According to DFT-HSE06, a two-dimensional structure of zirconium sulfide ZrS₂ has a calculated largest energy gap near the Fermi level of 1.872 eV and a calculated highest occupied to lowest unoccupied eigenvalue gap of 1.872 eV.

At the PET-MAD-S 1.6 (machine-learned potential) level, the (100) surface of Pt4Pd (space group C2/m) (4.0 Å film) shows a specific surface energy of 2.00 J m⁻².

At the DFT-PBE level, the (101̄0) face of Ti₂CN (space group R3̄m, No. 166) (4.4 Å film) shows a density of electronic states g(E) within roughly 0.2 eV on either side of the Fermi level of 0.768 states/eV per atom.

According to DFT-r2SCAN, the (100) face of D023 ZrAl₃ (4.0 Å film) has a WF of 3.96 eV. As measured, ZrAl3 (phase not stated) has a work function of 3.31 eV (1400 K, approximate).

According to PET-MAD-S 1.6 (machine-learned potential), GaAl3PSb3 (space group Amm2) has a volume of 26.9 Å³/atom.

At the DFT (LDA) level, ordered SnS₀.₅Se₁.₅ (space group Pm, No. 6) shows a calculated energy band gap of 0.38 eV.

At the DFT-r2SCAN level, the (110) face of Nb₂Cr₂CN (space group P4mm, No. 99) (8.6 Å film) (remark: doubtful) shows a specific surface energy of 2.04 J m⁻².

At the DFT-PBEsol level, tin on the zirconium site in zirconium vanadium nitride Zr₂VN₃ (space group P3̄m1, No. 164) (12.5% Sn) (remark: doubtful) shows a density of electronic states g(E) within roughly 0.4 eV on either side of the Fermi level of 0.458 states/eV per atom.

At the DFT-PBE level, zirconium on the tantalum site in hafnium tantalum niobium carbide HfTa₂NbC₄ (space group Cmmm, No. 65) (12.5% Zr) shows a cell parameter a of 6.411 Å, a lattice constant b of 9.061 Å, a length of lattice vector c of 3.199 Å, an average bond length at the dopant site (6 nearest neighbors) of 2.310 Å and a ΔV_atom/V_atom of 0.920 %.

According to DFT-r2SCAN, the (110) surface of Na2PtH6 (space group Fm-3m) (10.2 Å film) has a distance between the top and bottom atomic planes of the slab of 9.934 Å and a separation of the closest pair of atoms of 1.626 Å.

According to DFT-PBEsol, a two-dimensional structure of ordered GeS₁.₅Se₀.₅ (remark: doubtful) has a VBM depth below vacuum of 5.81 eV.

According to LAK, the (101̄0) face of Sn₃SSe₂ (space group P3̄m1, No. 164) (7.2 Å film) has an electron affinity (EA) of 4.04 eV.

According to RPBE, ordered In₀.₅Ga₀.₅N (space group P3m1, No. 156) has a calculated largest energy gap near the Fermi level of 0.564 eV and a calculated highest occupied to lowest unoccupied eigenvalue gap of 0.564 eV. In experiments on In0.5Ga0.5N (alloy, wurtzite, P63mc), the band gap is 1.75 eV (film, 295 K, optical absorption).

According to PBE+D3, a neutral aluminum-site vacancy (site 1 of 4) in ordered AlSe₀.₅S₀.₅ (space group R3m, No. 160) (32-atom cell) (remark: doubtful: the moment doesn't fit the electron count, so bands are partly filled on this k-mesh) has a total magnetization of the cell of 0.556 μB and a highest spin magnetic moment among all atomic sites of 0.023 μB.

At the revPBE+D3(BJ) level, Al substituting for Hg (site 3 of 3) in Cd2Hg3Te5 (space group R3m) (11.1% Al) shows a calculated highest occupied to lowest unoccupied eigenvalue gap of 0.000 eV.

According to DFT-PBE, NaCl-type LiH has a cell parameter a of 3.998 Å, a density of 0.826 g/cm³, a mean NN distance of 1.999 Å and a separation of the closest pair of atoms of 1.999 Å. Measurements on it find a = 4.093 Å (fcc, 298 K) and a density of 0.78 g/cm³ (relative density).

At the PBE0@PBE level, the (101̄0) face of 2H-Si₀.₅Ge₀.₅ (3.4 Å film, hydrogen-capped) shows an electron affinity (EA) of 2.68 eV.

According to DFT-PBEsol, neutral interstitial boron in strontium lanthanum iron oxide SrLaFe₂O₆ (space group R32, No. 155) (40-atom cell, from the pure elements) (remark: doubtful) has an energy of formation of 0.63 eV.

According to HSE06@PBE, SiO₂ (space group I4₁/amd, No. 141) has a calculated lowest direct bandgap of 8.937 eV. In the lab, SiO2 (P42/mnm) shows an optical gap of 8.75 eV (single crystal, 290 K, optical absorption threshold).

At the DFT-PBE level, phosphorus on the nitrogen site in zirconium nitride ZrN (space group P6₃/mmc, No. 194) (25% P) shows a density of electronic states g(E) within roughly 0.4 eV on either side of the Fermi level of 0.248 states/eV per atom.

At the DFT-PBEsol level, a neutral copper-site vacancy (site 2 of 4) in indium copper oxide InCu₇O₄ (space group C2/m, No. 12) (24-atom cell) shows a calculated largest energy gap near the Fermi level of 0.312 eV and a calculated highest occupied to lowest unoccupied eigenvalue gap of 0.000 eV.

According to MACE-MPA-0 (machine-learned potential), a neutral Ga-on-As antisite (site 6 of 8) in GaAlAs2 (space group P3m1) (48-atom cell, from the pure elements) has an energy of formation of 1.53 eV.

At the PBE+D3(BJ) level, indium on the tin site in tantalum tin selenide TaSnSe₄ (space group P2/m, No. 10) (1 in 4) shows a density of electronic states g(E) within roughly 0.4 eV on either side of the Fermi level of 0.324 states/eV per atom.

According to DFT-r2SCAN, the (0001) face of rhombohedral In₂O₃ (9.7 Å film) (remark: doubtful: it includes the strain energy of another functional's geometry) has a specific surface energy of 1.36 J m⁻².

According to vdW-DF-cx, the (100) face of sodium arsenide NaAs (space group P2₁2₁2₁, No. 19) (11.8 Å film) (remark: doubtful: it includes the strain energy of another functional's geometry) has a specific surface energy of 0.61 J m⁻².

According to DFT-PBE, platinum on the nickel site (site 3 of 3) in copper nickel sulfide CuNiS₂ (space group P3m1, No. 156) (1 in 9) has a density of electronic states g(E) within roughly 0.4 eV on either side of the Fermi level of 0.498 states/eV per atom.

At the DFT-PBEsol level, the (100) face of Ti₄CS (space group I4̄m2, No. 119) (6.7 Å film) (remark: doubtful: it includes the strain energy of another functional's geometry) shows a specific surface energy of 1.32 J m⁻².

According to DFT (LDA), ordered GeS₀.₅Te₀.₅ (space group Cm, No. 8) (remark: doubtful: it includes the strain energy of another functional's geometry) has a ΔEf of -0.20 eV per atom.

According to r²SCAN+D3(BJ), a two-dimensional structure of ordered Hf₀.₂₅Zr₀.₅Ti₀.₂₅Se₂ (space group P2/m, No. 10) (2 layers) has an electron affinity (EA) of 5.38 eV.

At the DFT-PBEsol level, SnCSi₆ (space group Pm, No. 6) (remark: doubtful: the cell and its end members may not have kept one structure) shows a mixing energy relative to SnSi₃ and CSi₃ in the P21/m structure of -226.1 meV per atom.

According to PET-OMat-S (machine-learned potential), the zirconium molybdenum nitride ZrMoN₂ (space group P6̄m2, No. 187) has a volume of 10.9 Å³/atom.

At the DFT-PBE level, the (101̄0) face of B4 MgO (5.7 Å film) shows an electron affinity (EA) of 2.58 eV. Experimentally, MgO (rocksalt, Fm-3m) has an electron affinity of 0.85 eV (300 K).